Compound	Symmetry	Case	Theory	Remark	Result	experimental value
monoclinic Rh4Ge3Si	Pm	Al substitutional on Ge (AlGe) (site 3 of 3), 1 in 12	PBEsol	-	electronic density of states near the Fermi level (within about 0.4 eV) 0.420 states/eV per atom	-
trigonal VNb4C2N3	P3m1	-	r2SCAN+D3(BJ)	-	electronic density of states near the Fermi level (within about 0.4 eV) 0.472 states/eV per atom	-
tetragonal WBe12	I4/mmm	-	HISS+SOC	-	electronic density of states near the Fermi level (within about 0.4 eV) 0.109 states/eV per atom	-
ZrNi4Cu	F-43m	neutral Zr-on-Cu antisite, 24-atom cell	PBEsol	-	electronic density of states near the Fermi level (within about 0.4 eV) 0.683 states/eV per atom	-
monoclinic SnHfS3Te	Cm	neutral antisite Sn on the S sublattice (SnS) (site 2 of 6), 24-atom cell	r2SCAN+D3(BJ)	doubtful: the average over energy may be far from the value at the Fermi level itself, and can even change the other way	electronic density of states near the Fermi level (within about 0.4 eV) 0.142 states/eV per atom	-
cubic AlFe2Mo	Fm-3m	Cr substitutional on Mo (CrMo), 1 in 8	PBEsol	not the ground state	electronic density of states near the Fermi level (within about 0.4 eV) 0.920 states/eV per atom; spin polarization near the Fermi level 48.67 %; net magnetic moment of the simulation cell (spin only) 6.409 μB; largest local spin magnetic moment μ_spin 1.591 μB	-
LaZr2Ir2	I4/mmm	neutral Ir interstitial, 25-atom cell	PBEsol	-	electronic density of states near the Fermi level (within about 0.4 eV) 0.694 states/eV per atom	-
D022 TiAl3	I4/mmm	Sb substituting for Ti, 11.1% Sb	HSE06	-	electronic density of states near the Fermi level (within about 0.4 eV) 0.296 states/eV per atom	-
tetragonal PdPt6Mo	P4/mmm	-	LDA	-	electronic density of states near the Fermi level (within about 0.4 eV) 1.043 states/eV per atom	-
hexagonal InAu6Mg	P-6m2	neutral O in an interstitial position (O_i), 24-atom cell	HSE06	-	electronic density of states near the Fermi level (within about 0.4 eV) 0.225 states/eV per atom	-
Ti3Ta4NbC4	P3m1	Sc substituting for Ti (site 1 of 3), 8.33% Sc	mBEEF	-	electronic density of states near the Fermi level (within about 0.4 eV) 0.633 states/eV per atom	-
tetragonal Fe2Sr2OS2F2	I4/mmm	-	PBEsol	-	electronic density of states near the Fermi level (within about 0.4 eV) 0.494 states/eV per atom; spin polarization near the Fermi level -21.95 %; largest local spin magnetic moment μ_spin 2.781 μB	ordered moment = 3.3 μB (for Fe, give or take 0.1, taking the structure to be a non-collinear two-k one, at 12 to 20 K, by neutron diffraction, on a powder)
tetragonal U4Te3O4	I4/mmm	N substitutional on O (NO), 25% N	PBEsol	-	electronic density of states near the Fermi level (within about 0.4 eV) 1.723 states/eV per atom; spin polarization near the Fermi level 91.79 %; net magnetic moment of the simulation cell (spin only) 8.95 μB; largest local spin magnetic moment μ_spin 1.878 μB	-
trigonal Ta2ScK3O9	P-3m1	-	r²SCAN	-	electronic density of states near the Fermi level (within about 0.4 eV) 0.561 states/eV per atom	-
Y6Si2SbTe3	P-1	neutral Si vacancy, 36-atom cell	HSE06	-	electronic density of states near the Fermi level (within about 0.4 eV) 0.276 states/eV per atom	-
monoclinic Pd2Pt6La2P	Cm	neutral Pt vacancy defect (VPt) (6-fold site), 33-atom cell	HSEsol	-	electronic density of states near the Fermi level (within about 0.4 eV) 0.355 states/eV per atom	-
tetragonal Ga3AuSc4	P4/mmm	neutral antisite Au on the Ga sublattice (AuGa) (site 2 of 2), 32-atom cell	r²SCAN	-	electronic density of states near the Fermi level (within about 0.4 eV) 0.584 states/eV per atom	-
trigonal NbHf2C3	P-3m1	Sc substitutional on Nb (ScNb), 1 in 4	BEEF-vdW	-	electronic density of states near the Fermi level (within about 0.4 eV) 0.204 states/eV per atom	-
trigonal Sn5InAu3Ni3	P3m1	neutral Au vacancy defect (VAu) (site 1 of 3), 36-atom cell	mBEEF	-	electronic density of states near the Fermi level (within about 0.4 eV) 0.444 states/eV per atom	-
orthorhombic SnCuMgS4	Imma	Bi substitutional on Mg (BiMg), 1 in 4	HSE06	-	electronic density of states near the Fermi level (within about 0.4 eV) 0.366 states/eV per atom	-
ScPdIn5	P4/mmm	-	vdW-DF3-opt1	-	electronic density of states near the Fermi level (within about 0.4 eV) 0.424 states/eV per atom	-
tetragonal Cr4Mo5	I4/mmm	neutral Mo vacancy defect (VMo) (8-fold site), 27-atom cell	r²SCAN	-	electronic density of states near the Fermi level (within about 0.4 eV) 0.744 states/eV per atom	-
Ta3B4	Immm	-	HSE06	-	electronic density of states near the Fermi level (within about 0.4 eV) 0.226 states/eV per atom	-
triclinic AuTeH	P-1	neutral Au vacancy defect (VAu) (2-fold site), 36-atom cell	HSE06+D3(BJ)	-	electronic density of states near the Fermi level (within about 0.4 eV) 0.116 states/eV per atom	-
monoclinic hafnium digermanide (HfGe2)	C2/c	Sb substitutional on Ge (SbGe) (8-fold site), 1 in 20	SOGGA11	-	electronic density of states near the Fermi level (within about 0.4 eV) 0.327 states/eV per atom	-
TaPd	P4/nmm	-	optB88-vdW	-	electronic density of states near the Fermi level (within about 0.4 eV) 0.633 states/eV per atom	-
Co3Al2Si	P4/mmm	Ga substituting for Al, 1 in 8	r²SCAN	-	electronic density of states near the Fermi level (within about 0.4 eV) 0.320 states/eV per atom; spin polarization near the Fermi level 49.42 %; net magnetic moment of the simulation cell (spin only) 5.876 μB; largest local spin magnetic moment μ_spin 0.691 μB	-
tetragonal NiPt2Mg	P4/mmm	neutral antisite Ni on the Mg sublattice (NiMg), 32-atom cell	r²SCAN	-	electronic density of states near the Fermi level (within about 0.4 eV) 0.671 states/eV per atom; spin polarization near the Fermi level -44.28 %; net magnetic moment of the simulation cell (spin only) 10.52 μB; largest local spin magnetic moment μ_spin 0.997 μB	-
C15 V2Ta	Fd-3m	In substitutional on Ta (In_Ta), 1 in 8	optB88-vdW	-	electronic density of states near the Fermi level (within about 0.4 eV) 1.089 states/eV per atom	-
orthorhombic Al3NiRh2TiHf2	Amm2	In substitutional on Al (InAl) (10-fold site), 1 in 9	PBEsol	-	electronic density of states near the Fermi level (within about 0.4 eV) 0.520 states/eV per atom	-
hexagonal Ti4GeC2Bi	P-6m2	-	HSEsol	-	electronic density of states near the Fermi level (within about 0.4 eV) 0.474 states/eV per atom	-
monoclinic ZnNi4O5	C2/m	-	PBEsol	not the ground state; doubtful: the moment doesn't fit the electron count, so bands are partly filled on this k-mesh	electronic density of states near the Fermi level (within about 0.4 eV) 0.570 states/eV per atom; spin polarization near the Fermi level -17.83 %; largest local spin magnetic moment μ_spin 1.410 μB	-